Simulation summary

Within LDA, Ge<sub>2</sub>SbAsTe<sub>5</sub> (space group P3m1, #156) is found to have an average volume per atom of 26.9 Å^3/atom.
CaCdO2 (space group P4/mmm) (+2.4% biaxial strain in the (001) plane) was studied in LDA, where its calculated bandgap energy equals 0.26 eV. As measured, unstrained Cd0.5Ca0.5O (alloy, Fm-3m) has an optical gap of 2.83 eV.
Within PBE, MnNi (space group R-3m, #166) is found to have a formation energy of 0.09 eV atom⁻¹.
Within PBE, AlGa<sub>2</sub>PAs<sub>2</sub> (space group P3m1, #156) is found to have a hole effective mass (harmonic mean over directions) of 0.148 m_e, an arithmetic mean of the Voigt and Reuss shear moduli of 43.22 GPa, a Hill-averaged Young's modulus of 106.9 GPa, an elastic tensor component C<sub>11</sub> of 132.5 GPa and an elastic tensor component C<sub>12</sub> of 39.10 GPa.
Within PET-OMat-S+D3(BJ) (machine-learned potential), Cd<sub>2</sub>BaPAs (space group P4mm, #99) is found to have a minimum optical phonon frequency ω<sub>min</sub> at the Γ point (imaginary modes negative) of 54.07 1/cm.
Within PBEsol, CaCH2O3Cl (space group C2/m) is found to have a shortest O–X distance (X in the first shell) of 1.001 Å and a maximum distance from O to its first-shell neighbors of 1.264 Å.
B2 rubidium bromide was studied in revPBE+D3(BJ), where its formation energy equals -2.04 eV atom⁻¹. Experimentally, RbBr (Fm-3m) has a formation enthalpy of -389 kJ/mol (298 K).
NiPdGe<sub>2</sub> (space group P2<sub>1</sub>/m, #11) (+3% biaxial strain in the (001) plane, other dimensions held) was studied in PBEsol, where its electronic DOS in a window of about ±0.2 eV centered on the Fermi energy equals 0.328 states/eV per atom, its strain energy equals 24.75 meV/atom and its average in-plane stress (tensile positive) equals 8.585 GPa.
Al5GaAs4Sb2 (space group P1) (+2% biaxial strain in the (100) plane) was studied in PBE, where its strain energy equals 7.777 meV/atom and its average in-plane stress (tensile positive) equals 2.401 GPa.
TiZr<sub>4</sub>N<sub>5</sub> (space group R-3m, #166) (+0.5% biaxial strain in the (0001) plane) was studied in RPBE, where its electronic DOS in a window of about ±0.2 eV centered on the Fermi energy equals 0.346 states/eV per atom.
Within LDA, NbTaC<sub>2</sub> (space group P-6m2, #187) (remark: without LO-TO splitting) is found to have a maximum zone-center phonon frequency (no LO-TO splitting) of 708 1/cm.
Ni<sub>4</sub>Co<sub>2</sub>FeMn (space group Pmm2, #25) (-1% uniaxial strain along [100]) was studied in PBE, where its electronic DOS in a window of about ±0.2 eV centered on the Fermi energy equals 0.982 states/eV per atom, its near-E<sub>F</sub> spin polarization equals -28.13 %, its largest local magnetic moment (spin contribution) equals 3.045 μ_B, its strain energy equals 0.634 meV/atom and its axial stress under uniaxial loading (tensile positive) equals -1.343 GPa.
InScY<sub>2</sub>N<sub>4</sub> (space group P4mm, #99) was studied in r2SCAN0, where its calculated bandgap energy equals 2.46 eV.
Within LDA, Hg<sub>2</sub>STe (space group R3m, #160) is found to have a lattice parameter a of 4.328 Å, a c-axis lattice parameter of 21.31 Å, a volumetric mass density of 8.081 g/cm³, a ⟨d<sub>NN</sub>⟩ of 2.585 Å, a shortest Hg–X distance (X in the first shell) of 2.502 Å and a maximum distance from Hg to its first-shell neighbors of 2.776 Å.
Zn<sub>3</sub>Cd<sub>2</sub>Se<sub>4</sub>Te (space group Imm2, #44) (+3% biaxial strain in the (001) plane, other dimensions held) was studied in revPBE, where its calculated minimum vertical band gap equals 0.419 eV.
Within r2SCAN, VNa<sub>2</sub>TeO<sub>6</sub> (space group R3, #146) is found to have a total magnetic moment per atom of 0.00 μB/atom.
GePSe<sub>3</sub> (space group C2/m, #12) was studied in rev-vdW-DF2, where its average volume per atom equals 25.5 Å^3/atom.
Within PBEsol, a sheet of MoSSe is found to have an average two-dimensional elastic modulus E<sub>2D</sub> of 123.0 N/m.
cubic perovskite AlBiO3 (space group Pm-3m) (at 2.5 GPa) was studied in PBEsol+D3, where its electron effective mass equals 0.19 m_e.
L12 LaSn3 (space group Pm-3m) (+2.25% uniaxial strain along [001], other dimensions held) was studied in PET-MAD-S 1.6 (machine-learned potential), where its strain energy equals 2.927 meV/atom and its axial stress under uniaxial loading (tensile positive) equals 1.432 GPa.
Within MACE-MPA-0 (machine-learned potential), a sheet of WTaS<sub>4</sub> (-0.75% uniaxial strain in its plane, at right angles to a shortest lattice vector) is found to have a minimum optical phonon frequency ω<sub>min</sub> at the Γ point (imaginary modes negative) of 76.50 1/cm.
Within PBEsol, SiGe<sub>3</sub>O<sub>8</sub> (space group Immm, #71) (at 4.5 GPa) is found to have an electron effective mass of 0.30 m_e.
TaC (space group P63/mmc) was studied in PBEsol, where its average volume per atom equals 12.9 Å^3/atom. In the lab, TaC (Fm-3m) shows a volume of 11.04 Å³/atom (diffraction).
Ta2NbAsO10 (space group Amm2) was studied in r2SCAN+D3(BJ) (remark: doubtful), where its hole effective mass (harmonic mean over directions) equals 2.576 m_e.
InGaZnO4 (space group R3m) (+0.8% biaxial strain in the (0001) plane) was studied in PET-OMat-S+D3(BJ) (machine-learned potential), where its strain energy equals 1.155 meV/atom and its average in-plane stress (tensile positive) equals 1.938 GPa.
CrNbN (space group P4/nmm, #129) was studied in MACE-MPA-0 (machine-learned potential), where its formation energy equals -0.76 eV atom⁻¹.
TaBaAsO<sub>2</sub> (space group P4/mmm, #123) was studied in PBEsol, where its average volume per atom equals 17.7 Å^3/atom.
Ga<sub>3</sub>AlBa<sub>4</sub>Si<sub>4</sub>H<sub>4</sub> (space group P3m1, #156) (on the lattice of Sr4AlGa3Si4H4) was studied in PBEsol, where its ⟨d<sub>NN</sub>⟩ equals 2.086 Å and its average nearest-neighbor distance at the 3-coordinate Ba site equals 2.461 Å.
cubic perovskite lead titanium oxide (started as Pmmm) was studied in PBE, where its relative energy E<sub>rel</sub> (reference: P4mm structure) equals 43.82 meV/atom.
GaAlNP (space group Pmc21) (-0.75% biaxial strain in the (001) plane) was studied in PBEsol, where its lattice parameter a equals 3.480 Å, its length of lattice vector b equals 5.993 Å, its c-axis lattice parameter equals 5.707 Å, its volumetric mass density equals 3.954 g/cm³, its ⟨d<sub>NN</sub>⟩ equals 2.035 Å and its shortest Al–X distance (X in the first shell) equals 1.897 Å.
Within r2SCAN, Li2InHg (space group Fm-3m) (at 2 GPa) is found to have a calculated bandgap energy of 0.00 eV.
Cr2WMoN4 (space group P3m1) (+2.4% biaxial strain in the (0001) plane, other dimensions held) was studied in PBEsol, where its electronic DOS in a window of about ±0.4 eV centered on the Fermi energy equals 0.647 states/eV per atom.